DFT results

| Formula | Symmetry | Case | lab value | Method | Remark | Result |
|---|---|---|---|---|---|---|
| IrPdSi2 | No. 26 | - | - | DFT-PBE | - | DOS within ~0.2 eV of E_F 0.204 states/eV per atom |
| CoZnO2 | No. 166 | C2/m before relaxation | - | DFT (LDA) | - | volume per atom 9.0 Å³ per atom |
| ZrTaNbN3 | No. 38 | - | - | PET-OMat-S (machine-learned potential) | - | bulk modulus K 296 GPa |
| B2 YAu | Pm-3m | - | - | DFT-PBEsol | - | DOS within ~0.2 eV of E_F 0.608 states/eV per atom; average Fermi velocity 6.092 10⁵ m/s; orientationally averaged unscreened plasma frequency 5.391 eV; product of resistivity and electron mean free path, averaged over directions 11.74 10⁻¹⁶ Ω m² |
| In2AlP2As | Cm | - | - | PBE0 | - | theoretical minimum direct band gap 2.485 eV |
| InGa3NAs3 | Pmm2 | - | - | PET-OMAD-S+D3(BJ) (machine-learned potential) | without LO-TO splitting | top zone-centre optical mode 545 cm-1 |
| Fe2PtPdNi8 | No. 10 | - | - | DFT-PBE | - | formation enthalpy -0.06 eV atom⁻¹ |
| As2Te3 | - | atomically thin sheet, +1.2% equibiaxial in-plane strain | - | PBE+D3(BJ) | - | ionization potential (IP) 4.81 eV |
| HgZnS2 | No. 8 | - | - | DFT (LDA) | - | electron effective mass 0.08 mₑ |
| Ruddlesden-Popper Sr2ZrO4 | - | - | - | WC | - | theoretical minimum direct band gap 3.234 eV |
| AlB3N4 | No. 44 | under an applied pressure of 4 GPa | - | PBE+D3(BJ) | - | electron effective mass 0.49 mₑ |
| layered perovskite Sr2TiO4 | - | under an applied pressure of 6 GPa | - | DFT-PBEsol | - | hole eff. mass (directional harmonic avg.) 1.408 mₑ |
| rock-salt YBi | Fm-3m | - | - | PBE+SOC | - | DOS within ~0.2 eV of E_F 0.183 states/eV per atom; average Fermi velocity 6.782 10⁵ m/s |
| Pb2ZrTiO6 | No. 87 | (110) plane strained biaxially by +1% | - | PET-OMat-S (machine-learned potential) | - | strain energy 2.518 meV per atom; avg. in-plane stress (+ = tension) 2.932 GPa |
| K2AgAlCl6 | No. 225 | - | - | DFT-PBE | - | electron effective mass 0.32 mₑ |
| α-NaFeO2-type KBiS2 | - | - | volume = 27.18 Å³/atom (293 K, diffraction) | revPBE | - | volume per atom 29.1 Å³ per atom |
| NbW3Se8 | No. 44 | uniaxial strain ε = -1.5% along [001] | - | GFN1-xTB (tight binding) | - | DOS within ~0.4 eV of E_F 0.310 states/eV per atom; strain energy 2.054 meV per atom; uniaxial normal stress (compression negative) -2.348 GPa |
| ScBa2TaO6 | Pmm2 | - | - | MACE-MPA-0 (machine-learned potential) | - | minimum optical phonon frequency ω_min at the Γ point (imaginary modes negative) -91.79 cm-1 |
| rocksalt HfN | No. 225 | - | - | MS2 | - | DOS within ~0.2 eV of E_F 0.295 states/eV per atom; average Fermi velocity 11.19 10⁵ m/s |
| Ta2VMn | No. 10 | - | - | revPBE | - | theoretical bandgap 0.00 eV |
| MoCrS4 | No. 187 | - | - | SevenNet-0+D3(BJ) (machine-learned potential) | - | volume per atom 16.3 Å³ per atom |
| CsCl-type IrAl | - | under an applied pressure of 6 GPa | IrAl (CsCl type, Pm-3m) at ambient pressure: a = 2.983 Å; IrAl (Pm-3m) at ambient pressure: density = 13.709 g/cm³ (X-ray) | DFT-r2SCAN | - | unit-cell edge length a 2.972 Å; density 13.87 g/cm^3; mean nearest-neighbour distance 2.573 Å; min. Al–1NN distance 2.573 Å; longest Al–neighbour distance in the first coordination sphere 2.573 Å; volumetric strain -2.223 % |
| CsCuCl3 | No. 20 | - | CsCuCl3 (P6122): volume = 26.94 Å³/atom (diffraction) | MACE-MPA-0 (machine-learned potential) | - | volume per atom 30.1 Å³ per atom |
| InTe | P-6m2 | -0.75% biaxial strain in the (0001) plane | unstrained InTe (tetragonal TlSe-type, I4/mcm): band gap = 0.4 eV (77 K, scanning tunnelling spectroscopy) | PBE0 | - | theoretical minimum direct band gap 1.616 eV |